First-principles data

| compound | space group | system | functional | remark | computed minimum direct energy gap [eV] | observed |
|---|---|---|---|---|---|---|
| RbCuTe | P4/nmm | +1% biaxial strain in the (001) plane, other dimensions held | hybrid DFT (HSE06) | - | 1.162 | - |
| sinoite (disilicon dinitride oxide) | - | -1.5% (001) biaxial strain | HSE06@PBE | - | 6.749 | - |
| Li₈GeO₆ | P6₃cm, hexagonal | - | DFT-PBEsol | - | 3.612 | - |
| bismuth antimonide | R3m, rhombohedral | - | rSCAN | doubtful: the gap is so narrow that the bands may be crossed or inverted | 0.467 | - |
| ordered GaTe₀.₂₅Se₀.₂₅S₀.₅ | P3m1, trigonal | - | DFT (LDA) | - | 0.203 | - |
| GeSiO4 | Cmmm | on the lattice of SnSiO4 | mBJ | - | 2.753 | - |
| PTO | Pm3̄m, cubic | fixed PbSnO₃ cell | GW (G0W0@PBE) | - | 2.795 | - |
| zinc-blende indium(III) phosphide | - | under uniaxial strain of +0.75% in the [110] direction | HSE06@PBE | - | 1.201 | unstrained InP (F-43m): band gap = 1.35 eV (300 K) |
| Li₂Cu₂NCl | Immm, orthorhombic | +1% (010) biaxial strain | DFT-PBEsol | - | 1.726 | - |
| Cd2STe | P3m1 | -1% uniaxial strain along [11-20] | hybrid DFT (HSE06) | doubtful: the step to a band edge, which was taken from another method's bands, may not hold here | 0.819 | - |
| ordered GaSe₀.₅S₀.₅ | P6₃mc, hexagonal | - | GW (G0W0@PBE) | - | 2.115 | - |
| SrPbHf2O6 | P4/mmm | - | HSE06@PBE | - | 4.604 | - |
| scheelite-type strontium tungstate | - | under uniaxial strain of +3.6% in the [001] direction | HSE06@PBE | - | 6.256 | - |
| orthorhombic dicalcium silicide | Pnma, orthorhombic | - | DFT-PBE | - | 0.197 | band gap = 0.9 eV (298 K) |
| InGa2N3 | P3m1 | +3% biaxial strain in the (0001) plane, other dimensions held | HSE06@PBE | - | 1.283 | - |
| 1T-hafnium diselenide | - | - | GW (G0W0@PBE) | - | 2.092 | smallest direct gap = 2.02 eV (1T, reflectivity) |
| ordered W₀.₅Mo₀.₅SeTe | Cm, monoclinic | +2.4% [010] uniaxial strain, lateral dimensions fixed | rev-vdW-DF2 | - | 0.997 | - |
| yttrium tantalate | P4̄m2, tetragonal | - | DFT (r2SCAN) | - | 3.356 | YTaO4 (C2/c): optical gap = 5.0 eV (single crystal, absorption edge from Tauc plots of polarized transmittance) |
| ordered SrZr₀.₅Ti₀.₅O₃ | P4/mmm, tetragonal | - | HSEsol | - | 3.647 | - |
| Pb₂TiO₄ | I4/mmm, tetragonal | - | HSEsol | - | 2.580 | - |
| ordered Sc₀.₅In₀.₅N | R3̄m, rhombohedral | - | DFT-PBEsol | - | 1.376 | - |
| kesterite copper zinc tin sulfide | - | +3% (001) biaxial strain | B3LYP | - | 1.376 | - |
| ordered Mg₀.₅Zn₀.₅O | P4/mmm, tetragonal | +3% biaxial (001) strain at constant perpendicular cell length | PBE0@PBE | - | 4.688 | Mg0.5Zn0.5O (alloy, P63mc): band gap = 4.5 eV (film) |
| GaAlO₃ | R3̄, rhombohedral | +1.5% biaxial (0001) strain at constant perpendicular cell length | HSE06@PBE | - | 5.108 | GaAlO3 (alloy, R-3c): band gap = 6.45 eV (film, XPS energy-loss onset) |
| Ga₃PAs₂ | Imm2, orthorhombic | - | PBE0@PBE | - | 2.302 | - |
| tetragonal perovskite BTO | - | - | hybrid DFT (HSE06) | - | 3.817 | smallest direct gap = 3.05 eV (tetragonal, single crystal, 298 K, from k^2 extrapolation, optical absorption edge) |
| BaSnO₂ | P4mm, tetragonal | - | DFT (LDA) | - | 1.342 | - |
| ordered TlMg₀.₅Zn₀.₅H₃ | Fm3̄m, cubic | +0.8% (110) biaxial strain | DFT (LDA) | - | 0.622 | - |
| Cs2RbSn3I9 | P-3m1 | - | HSE06@PBE | - | 0.766 | - |
| TiRuO₃ | R3c, rhombohedral | - | PBE+D2 | - | 0.481 | - |
| WMoS3Se | Cm | +0.75% biaxial strain in the (100) plane | PBE+D3(BJ) | - | 1.448 | - |
| AlBN₂ | Pm, monoclinic | +1.2% (001) biaxial strain | rev-vdW-DF2 | - | 3.061 | - |